DFT results

## ordered Sn0.375Si0.125Ge0.5 [P-43m, No. 215]
GGA-PBE results
atomic volume: 27.7 Å³/atom

## Ga2Al3P2As3 [R3m, No. 160]
PET-OMAD-S+D3(BJ) (machine-learned potential) results
atomic volume: 21.2 Å³/atom

## CaInAs [R3m, No. 160]
GGA-PBEsol results
atomic volume: 26.6 Å³/atom

## LaSbTe [P4/nmm]
GGA-PBE results
atomic volume: 32.0 Å³/atom

## Zr6CoAlSb [P-62m, No. 189]
GGA-PBEsol results
atomic volume: 20.1 Å³/atom

## palladosilicide (palladium silicide)
MACE-MPA-0 (machine-learned potential) results
atomic volume: 14.5 Å³/atom
experiment: volume 13.94 Å³/atom (diffraction)

## ordered GaSb0.75P0.25 [P-43m, No. 215]
GGA-PBE results
atomic volume: 27.5 Å³/atom

## TiSi2O6 [C2, No. 5]
MACE-MPA-0 (machine-learned potential) results
atomic volume: 15.2 Å³/atom